First-principles data

Fe3Rh5 [Cmmm] was studied in DFT-r2SCAN, where its saturation magnetisation μ_0M_s equals 1.43 T and its spin polarization P at the Fermi energy equals 21 %.

Within r²SCAN+U+rVV10, Ti3TeCl7 [P3m1] is found to have a saturation magnetisation μ_0M_s of 0.12 T.

Within DFT-r2SCAN, Ni2Ir [Cmcm] is found to have a saturation magnetisation μ_0M_s of 0.64 T and a spin polarization P at the Fermi energy of -37 %.

Sr7CaCo2Fe6O24 [Amm2] was studied in r²SCAN+U, where its saturation magnetisation μ_0M_s equals 0.77 T and its spin polarization P at the Fermi energy equals 94 %.

Sc6CP2 [P21/c] was studied in DFT-r2SCAN, where its saturation magnetisation μ_0M_s equals 0.11 T and its spin polarization P at the Fermi energy equals 10 %.

Within DFT-r2SCAN, Ba₈AgAu₂P [P2/m] is found to have a saturation magnetisation μ_0M_s of 0.012 T and a spin polarization P at the Fermi energy of 2 %.

C15 LuFe₂ [Fd3̄m] was studied in DFT-r2SCAN, where its saturation magnetisation μ_0M_s equals 0.92 T and its spin polarization P at the Fermi energy equals -74 %. As measured, it has a saturation moment per atom of 1 μB (upper end of the range 2.85-3.00 quoted from two earlier measurements).

Sc₄InSbO [Cmcm] was studied in DFT-r2SCAN, where its saturation magnetisation μ_0M_s equals 0.13 T and its spin polarization P at the Fermi energy equals 11 %.

Li₂LaPuF₈ [I4̄] was studied in DFT-r2SCAN, where its saturation magnetisation μ_0M_s equals 0.36 T.

La₂Y₃Ni₂ [C2/m] was studied in DFT-r2SCAN, where its saturation magnetisation μ_0M_s equals 0.062 T and its spin polarization P at the Fermi energy equals 33 %.

NpVF₆ [Fm3̄m] was studied in r²SCAN+U, where its saturation magnetisation μ_0M_s equals 0.46 T.

Within DFT-r2SCAN, CeEuAu₂ [P2₁/m] is found to have a saturation magnetisation μ_0M_s of 0.92 T and a spin polarization P at the Fermi energy of 31 %.

Within r²SCAN+U, Ce₂SF₄ [R3̄m] is found to have a saturation magnetisation μ_0M_s of 0.21 T.

NiRhO2 [R-3m] was studied in r²SCAN+U, where its saturation magnetisation μ_0M_s equals 0.062 T and its spin polarization P at the Fermi energy equals 81 %.

Within r²SCAN+rVV10, Mn₂TiS₆ [P3̄m1] is found to have a saturation magnetisation μ_0M_s of 0.42 T.

Rh₂CoGa [P4/mmm] was studied in DFT-r2SCAN, where its saturation magnetisation μ_0M_s equals 0.70 T and its spin polarization P at the Fermi energy equals -72 %.

Within r²SCAN+U+rVV10, Tl₃MnCl₇ [P4/mbm] is found to have a saturation magnetisation μ_0M_s of 0.12 T.

Ba₈Ga₂Sn [C2/m] was studied in DFT-r2SCAN, where its saturation magnetisation μ_0M_s equals 0.047 T and its spin polarization P at the Fermi energy equals 80 %.

Within DFT-r2SCAN, HfMnPt2 [P4/mmm] is found to have a saturation magnetisation μ_0M_s of 0.74 T and a spin polarization P at the Fermi energy of -47 %.

Within r²SCAN+U, Y₂Mo₂O₇ [I4₁/a] is found to have a saturation magnetisation μ_0M_s of 0.34 T.

KCdCo₂Br₈ [P1] was studied in r²SCAN+U+rVV10, where its saturation magnetisation μ_0M_s equals 0.20 T and its spin polarization P at the Fermi energy equals 48 %.

Within r²SCAN+U, Na5Cr(PO4)2F2 [P-3] is found to have a saturation magnetisation μ_0M_s of 0.16 T.

Within DFT-r2SCAN, VPd₂Pt₄ [C2/m] is found to have a saturation magnetisation μ_0M_s of 0.12 T and a spin polarization P at the Fermi energy of 41 %.

Within r²SCAN+U, SrW₄O₁₂ [Im3̄m] is found to have a saturation magnetisation μ_0M_s of 0.023 T and a spin polarization P at the Fermi energy of 2 %.

Na5WO6 [C2/m] was studied in DFT-r2SCAN, where its saturation magnetisation μ_0M_s equals 0.080 T and its spin polarization P at the Fermi energy equals -100 %.

Within DFT-r2SCAN, Sc2AgC [R-3m] is found to have a saturation magnetisation μ_0M_s of 0.17 T and a spin polarization P at the Fermi energy of 48 %.

CaFeRuGe₂ [I4̄m2] was studied in DFT-r2SCAN, where its saturation magnetisation μ_0M_s equals 0.34 T and its spin polarization P at the Fermi energy equals -6 %.

Within DFT-r2SCAN, Mg2Co12As7 [P-6] is found to have a saturation magnetisation μ_0M_s of 0.34 T and a spin polarization P at the Fermi energy of 44 %.

Within r²SCAN+U, CsPu2Cl6 [C2/m] is found to have a saturation magnetisation μ_0M_s of 0.36 T.

Within DFT-r2SCAN, Ba₂ZnPtO₆ [Fm3̄m] is found to have a saturation magnetisation μ_0M_s of 0.18 T and a spin polarization P at the Fermi energy of -100 %.

Within DFT-r2SCAN, YNi₄Zn [P6̄m2] is found to have a saturation magnetisation μ_0M_s of 0.034 T and a spin polarization P at the Fermi energy of -24 %.

Within DFT-r2SCAN, Zr₂FeIr₉ [P4/mmm] is found to have a saturation magnetisation μ_0M_s of 0.20 T and a spin polarization P at the Fermi energy of 20 %.